Formula & Symmetry & System & Functional & Remark & Result & experiment \\
\hline
V$_{3}$B$_{2}$ & P4/mbm, No. 127 & - & hybrid DFT (HSE06) & doubtful: it includes the strain energy of another functional's geometry & formation energy from the elements -0.9 eV/atom & formation enthalpy = -72.6 kcal/mol (298 K) \\
chalcopyrite AgAlS$_{2}$ & - & biaxial ε$_{∥}$ = +2.4%, (001) plane & DFT-PBEsol & - & average volume per atom 21 Å³ per atom & unstrained AgAlS2 (I-42d): volume = 20.80 Å³/atom (diffraction) \\
Mg$_{5}$PdAl & P4/mmm, No. 123 & - & hybrid DFT (HSE06) & - & average volume per atom 21 Å³ per atom & - \\
Nb$_{5}$Hf & C2/m, No. 12 & -0.5% [100] uniaxial strain & HSE12s+SOC & - & calculated bandgap energy 0.0 eV & - \\
Na$_{2}$BaSnBr$_{6}$ & R3, No. 146 & - & DFT-PBEsol & - & incompressibility 17 GPa & - \\
ZrSiC2 & P3m1 & +2.4% biaxial strain in the (0001) plane, other dimensions held & GW (G0W0 from r²SCAN) & - & calculated bandgap energy 1.5 eV & - \\
TiMnTe$_{4}$ & P$\bar{3}$m1, No. 164 & sheared by +0.75% between the [11$\bar{2}$0] and [0001] axes & r²SCAN+rVV10 & - & nearest-neighbor distance averaged over all atoms 2.731 Å; shortest Ti–X distance (X in the first shell) 2.773 Å; first-shell Ti bond distance (max.) 2.775 Å & - \\
MgInAlTe$_{4}$ & I$\bar{4}$, No. 82 & - & DFT-PBEsol & - & incompressibility 26 GPa & - \\